Calculated properties

According to PBEsol, RuN₂ (No. 58) (at 9 GPa) (remark: without LO-TO splitting) has a highest phonon wavenumber at q = 0 (without LO–TO splitting) of 1040 cm⁻¹.

According to DD-RSH-CAM, Rb₃LaBr₆ (No. 12) (on the lattice of Rb3LaCl6) has a theoretical lowest direct bandgap of 7.547 eV.

According to PBEsol, Na₃Li₃TePo₂ (No. 44) (+0.75% uniaxial strain along [001]) (remark: without LO-TO splitting) has a highest phonon wavenumber at q = 0 (without LO–TO splitting) of 257 cm⁻¹.

According to r2SCAN, MgSb₂O₆ (No. 12) (remark: without LO-TO splitting) has a highest phonon wavenumber at q = 0 (without LO–TO splitting) of 811 cm⁻¹.

At the PET-OMAD-S (machine-learned potential) level, Pd₄Au (No. 71) shows a lowest Γ-point phonon frequency excluding acoustic modes (imaginary reported as negative) of 65.96 cm⁻¹.

According to r2SCAN, ordered Cd₀.₂Zn₀.₈Se₀.₈Te₀.₂ (No. 160) (remark: without LO-TO splitting) has a highest phonon wavenumber at q = 0 (without LO–TO splitting) of 233 cm⁻¹.

At the r2SCAN level, Na2ZrO3 (C2/c) shows a lowest Γ-point phonon frequency excluding acoustic modes (imaginary reported as negative) of 119.0 cm⁻¹, a mean clamped-ion dielectric constant of 2.890 and an orientationally averaged refractive index in the long-wavelength limit of 1.700. In the lab, it shows a refractive index of 1.8 (at 589 nm, greatest principal value).

At the BEEF-vdW level, Mg3Si2 (P4/mbm) shows a ΔE_f of 0.0 eV per atom.

According to PBEsol, Rb₃NaCuI₅ (No. 44) (remark: doubtful: the cell and its end members may not have kept one structure) has an excess enthalpy over a mechanical mixture of Immm Rb₃Na₂I₅ and Immm Rb₃Cu₂I₅ of 23.66 meV atom⁻¹.

According to PBEsol+DMFT, ZrV₃Ru₄ (No. 229) has a max. long-lived d moment (PM state) of 0.550 μ_B, a max. instantaneous d moment of 1.942 μ_B and a quasiparticle mass enhancement 1/Z of 1.438.

According to PET-OMAD-S (machine-learned potential), Sr₃Hg₂Mg₂P₄ (No. 164) has a compression modulus of 52 GPa.

According to r2SCAN, Ga₃NPSb (No. 156) (remark: doubtful) has a D(E) averaged from about 0.2 eV below to about 0.2 eV above E_F of 0.134 states/eV per atom.

At the PBEsol level, AlPt₂Si₂ (No. 12) (remark: without LO-TO splitting) shows a highest phonon wavenumber at q = 0 (without LO–TO splitting) of 473 cm⁻¹.

At the LDA level, CsScTe₂ (No. 15) shows a ΔE_f of -1.2 eV per atom.

At the PET-OMAD-S (machine-learned potential) level, L12 ZrIr₃ (No. 221) shows an average volume per atom of 15 Å³/atom. As measured, ZrIr3 (Pm-3m) has a volume of 15.29 Å³/atom (diffraction).

At the r2SCAN level, stannite CuMn₂InSe₄ (-0.75% biaxial strain in the (001) plane) shows a magnetization M of 0.0 μ_B/atom.

According to r2SCAN, CdIn₂GeO₆ (No. 148) has a D_calc of 7.018 g/cc, a ⟨d_NN⟩ of 1.984 angstrom, a unit-cell parameter a of 5.516 angstrom, a unit-cell parameter c of 13.76 angstrom and an average nearest-neighbor distance at the 6-coordinate Ge site of 1.906 angstrom.

According to HSE06+D3(BJ), ordered Zn₀.₅Cd₀.₅AlCl₄ (No. 1) has a ΔE_f of -1.5 eV per atom.

At the HSE06 level, PdCuAsSe (No. 129) shows a theoretical band gap of 0.0 eV.

At the MS-B86bl level, MgYCu₂ (No. 194) shows an average volume per atom of 19 Å³/atom.

At the vdW-DF2 level, TaTiGe (No. 139) (remark: doubtful: it includes the strain energy of another functional's geometry) shows a ΔE_f of -0.2 eV per atom.

According to PBEsol, Cs₄RbCuO₂Te (No. 123) (remark: doubtful) has a mean clamped-ion dielectric constant of 3.792 and an orientationally averaged refractive index in the long-wavelength limit of 1.947.

At the HSE06 level, ZnHfO₃ (No. 161) shows an elastic-constant Debye temperature T_D of 469.4 K.

At the LC-ωPBE+SOC level, ordered Cs₂CdSn₀.₅Si₀.₅ (No. 38) shows an average volume per atom of 43 Å³/atom.

At the LDA level, Ba2ZnF6 (P-3m1) (+0.75% uniaxial strain along [0001]) shows an average volume per atom of 13 Å³/atom.

At the r2SCAN level, Nb₃CrRu₄ (No. 229) shows a D(E) averaged from about 0.2 eV below to about 0.2 eV above E_F of 0.731 states/eV per atom, a spin polarization P close to the Fermi level of 45.75 % and a largest on-site spin moment of 3.342 μ_B.

At the TASK level, In5GaP5As (P3m1) shows a harmonic average of the effective mass of holes over crystal directions of 0.241 mₑ.

According to HSE06, InAlPAs (R3m) (at 3 GPa) has a theoretical lowest direct bandgap of 2.312 eV.

According to HSE06, Zn₄OTe₃ (No. 215) (-1.5% biaxial strain in the (001) plane) has an average volume per atom of 23 Å³/atom.

At the PET-OMAD-S (machine-learned potential) level, Ag₂GeS₃ (No. 9) shows an average volume per atom of 21 Å³/atom. Measurements on Ag2GeS3 (Cmc21) find a volume of 22.06 Å³/atom (diffraction).

At the BLYP+D3(BJ) level, CClF₃ (No. 36) (at 4 GPa) shows an average volume per atom of 13 Å³/atom.

According to AM05, ordered Cd₀.₄Zn₀.₆Te (No. 119) has an average volume per atom of 32 Å³/atom.